Calculations on RbSn2PCl6 (space group P4/mmm) (+1.2% biaxial strain in the (100) plane) with PBEsol yield a c-axis lattice parameter of 10.92 Å, a calculated density of 3.052 g cm⁻³, an average nearest-neighbour interatomic distance of 2.884 Å, a shortest P–X distance (X in the first shell) of 3.757 Å, a distance from P to its farthest first-shell neighbor of 4.036 Å and a strain component in the direction normal to (100) of -0.353 %. With PET-OMat-S (machine-learned potential), we obtain for lanthanum lutetium oxide (space group P3m1) (+1.5% uniaxial strain along [11-20]) a lowest zone-centre optic mode frequency (negative when imaginary) of 92.21 1/cm. With PBE, we obtain for LuSbN2F2 (space group P-4m2) a calculated density of 7.790 g cm⁻³, an average nearest-neighbour interatomic distance of 2.096 Å, a unit cell dimension a of 3.655 Å, a c-axis lattice parameter of 5.786 Å and a mean distance between the antimony site and the 4 closest atoms of 2.130 Å. Calculations on Ga8P7As (space group Cm) with PBEsol (remark: doubtful) yield an effective mass of electrons of 0.24 m_0. With PBEsol, we obtain for ordered Si0.5Ge2.5N4 (space group I-4) an effective mass of electrons of 0.26 m_0. With PET-OMat-S (machine-learned potential), we obtain for ordered Sc0.5Al0.25Ga0.25N (space group Cm) a formation energy of -1.23 eV atom⁻¹. Calculations on TiRu3O8 (space group P2/m) with PBEsol yield an atomic volume of 10.3 Å^3/atom. With MACE-MPA-0 (machine-learned potential), we obtain for nickel monoxide (space group P42/mmc) an atomic volume of 11.0 Å^3/atom. As measured, NiO (Fm-3m) has a volume of 9.11 Å³/atom (diffraction).